Simulation summary

bcc Fe (space group Im-3m), -0.8% uniaxial strain along [111] by TPSS → computed band gap 0.00 eV; vs expt.: unstrained Fe (Im-3m): band gap 0 eV (a metal, no gap)
A15 Cr3Ge, ε_[111] = +1%, uniaxial by HSE → computed band gap 0.00 eV; vs expt.: unstrained Cr3Ge (A15, Pm-3n): band gap 0 eV (a metal, no gap)
monoclinic Be2Ge2P3As (space group C2, no. 5) by LDA (VWN) → computed band gap 0.71 eV
cinnabar (HgS), (11-20)-plane biaxial strain: -0.75% by HSE06+D3 (remark: doubtful: two programs disagree under rev-vdW-DF2) → computed band gap 2.53 eV; vs expt.: unstrained HgS (red HgS, P3121): band gap 2.1 eV
trigonal Ti3STe5 (space group P3m1, no. 156), at the lattice parameters of Hf3STe5 by HSE06+D3(BJ) → computed band gap 0.00 eV
triclinic barium strontium tin sulfide Ba2Sr2SnS5 (space group P1, no. 1), P1-type order, 56% pairs of dissimilar atoms by ωB97X → computed band gap 6.76 eV
monoclinic sodium gold gallium fluoride Na2AuGaF6 (space group C2/m, no. 12), (100)-plane biaxial strain: +1% by M05-2X → computed band gap 8.20 eV
rhombohedral zinc chromium oxide Zn3CrO6 (space group R3, no. 146) by HSE → computed band gap 1.55 eV